With DFT-LDA, we obtain for monoclinic SnSi₅ (No. 11) a volume of 21.9 Å³ per atom.

In experiments on NaMnF4 (P21/c), the volume is 12.81 Å³/atom (diffraction). Calculations on monoclinic NaMnF₄ (No. 14) (no spin) with DFT (PBE) yield a volume of 12.6 Å³ per atom.

Calculations on ScGaBN3 (Cm) with MACE-MPA-0 (machine-learned potential) yield a volume of 10.3 Å³ per atom.

With DFT (PBEsol), we obtain for trigonal Hg₃S₂Se (No. 156) a volume of 26.7 Å³ per atom.

In experiments on TiC (Fm-3m), the volume is 10.13 Å³/atom (diffraction). With PET-OMat-S (machine-learned potential), we obtain for rhombohedral TiC (No. 160) a volume of 13.6 Å³ per atom.

Calculations on IrCu3 (Cmmm) with r2SCAN meta-GGA yield a volume of 12.6 Å³ per atom.

In the lab, unstrained NaCoZr2F11 (C2/m) shows a volume of 13.98 Å³/atom (293 K, diffraction). With PET-OMat-S (machine-learned potential), we obtain for monoclinic NaCoZr₂F₁₁ (No. 12) (-1% uniaxial strain along [010]) a volume of 14.6 Å³ per atom.

Calculations on orthorhombic Sr₂HfTiO₆ (No. 25) with DFT (PBEsol) yield a volume of 12.9 Å³ per atom.

As measured, Sb2Te3 (R-3m) at ambient pressure has a volume of 31.24 Å³/atom (diffraction). Calculations on rhombohedral Sb₂Te₃ (No. 166) (at 6 GPa) with PBE+D3(BJ) yield a volume of 28.0 Å³ per atom.

Calculations on orthorhombic Ta₃TiSi₈ (No. 21) with r2SCAN meta-GGA yield a volume of 14.4 Å³ per atom.

Experimentally, AlAs (F-43m) has a volume of 22.67 Å³/atom (diffraction). Calculations on B1 AlAs with MS2 yield a volume of 18.0 Å³ per atom.

With DFT (PBEsol), we obtain for HgBiAlTe4 (I-4) a volume of 34.2 Å³ per atom.

With optB88-vdW, we obtain for rhombohedral ScGaN₂ (No. 166) (+0.5% biaxial strain in the (10-10) plane) a volume of 10.7 Å³ per atom.

Calculations on monoclinic Pd₃NiGe₂Si₂ (No. 6) with DFT (PBE) yield a volume of 15.3 Å³ per atom.

Calculations on trigonal InGaAlP₃ (No. 156) (+0.75% biaxial strain in the (11-20) plane) with PET-OMAD-S (machine-learned potential) yield a volume of 22.1 Å³ per atom.

Calculations on monoclinic TaNbN₂ (No. 6) (+1% biaxial strain in the (001) plane) with DFT (PBE) yield a volume of 11.1 Å³ per atom.

Experiment gives Nb2O5 (C2/c) a volume of 11.91 Å³/atom (diffraction). Calculations on B-Nb2O5 (C2/c) with PET-OMat-S+D3(BJ) (machine-learned potential) yield a volume of 12.4 Å³ per atom.

With DFT (PBE), we obtain for orthorhombic Ni₂ZnGa (No. 25) (+0.75% uniaxial strain along [001]) a volume of 12.3 Å³ per atom.

With PET-MAD-S 1.6+D3(BJ) (machine-learned potential), we obtain for orthorhombic AlB₇As₈ (No. 44) a volume of 19.4 Å³ per atom.

With PET-OMat-S (machine-learned potential), we obtain for tetragonal LuCrAsS (No. 129) (remark: doubtful: it relaxed to a cell whose proportions differ from the given one's by over 8%) a volume of 20.1 Å³ per atom.

Calculations on monoclinic NaCoHf₂F₁₁ (No. 12) with PBE+U yield a volume of 14.5 Å³ per atom.

As measured, unstrained MgSiO3 (Pbca) has a volume of 10.39 Å³/atom (diffraction). Calculations on MgSiO3 (C2/m) (+1.5% biaxial strain in the (100) plane) with rigid-ion Morse (force field) yield a volume of 10.3 Å³ per atom.

With DFT (PBE), we obtain for BaPbPI (Pmm2) (at 0.5 GPa) a volume of 47.4 Å³ per atom.

Calculations on trigonal WSeTe (No. 164) (-1% biaxial strain in the (0001) plane) with SevenNet-0+D3(BJ) (machine-learned potential) yield a volume of 22.2 Å³ per atom.

Calculations on monoclinic SnSiSe₄ (No. 5) (+1% biaxial strain in the (001) plane) with MACE-MPA-0 (machine-learned potential) yield a volume of 33.7 Å³ per atom.

With PET-OMat-S (machine-learned potential), we obtain for monoclinic TaBiV₂O₁₀ (No. 6) (at 2 GPa) a volume of 14.0 Å³ per atom.

Calculations on trigonal HgZnS₂ (No. 156) with PW91 yield a volume of 23.1 Å³ per atom.

Calculations on tetragonal Zn₃SeTe₂ (No. 139) with DFT (PBEsol) yield a volume of 21.4 Å³ per atom.

With PET-OMat-S (machine-learned potential), we obtain for orthorhombic Nb₂WRuO₈ (No. 35) a volume of 11.9 Å³ per atom.

Calculations on trigonal In₂F (No. 164) with DFT (PBE) yield a volume of 21.8 Å³ per atom.

Calculations on cubic TiW (No. 221) (+1.2% uniaxial strain along [111]) with RPBE yield a volume of 16.4 Å³ per atom.

With EAM (force field), we obtain for tetragonal Co₇PtPd₆ (No. 123) (at 12 GPa) a volume of 12.4 Å³ per atom.